Computed values

GaSi2 [Imm2, No. 44]
functional: r2SCAN
atomic volume: 20 A^3/atom

Cs2MnCl6(111) slab [Fm-3m, No. 225]
functional: r2SCAN+U+rVV10
VBM depth below vacuum: 6.8 eV

Mn3FeIr2 [Amm2, No. 38]
functional: r2SCAN
atomic volume: 14 A^3/atom

TmYMn2C2 [P-4m2, No. 115]
functional: r2SCAN
spin polarisation of the current along its most favourable direction: 47 %
maximum altermagnetic splitting ΔE_max: 1.86 eV
average AM spin splitting: 0.913 eV
energy by which the lowest altermagnetic ordering is favored over its best non-AM competitor: 10.7 meV per magnetic atom

SnVO3F [Pmn2_1, No. 31]
functional: r2SCAN+rVV10
ΔHf: -2.5 eV atom⁻¹

SbO(AsO4) [C2/c, No. 15]
functional: r2SCAN+rVV10
atomic volume: 13 A^3/atom
measured: SbO(AsO4) (P212121): volume 14.04 Å³/atom (diffraction)

Ni2O2·H2O [P-1, No. 2]
functional: r2SCAN+U+rVV10
shear elastic modulus: 46 GPa
Young's modulus E: 117 GPa

Hf2GeO5 [P2_1/c, No. 14], spin-restricted
functional: r2SCAN+rVV10
mass per unit volume: 8.53 g/cc
E_coh: 7.15 eV atom⁻¹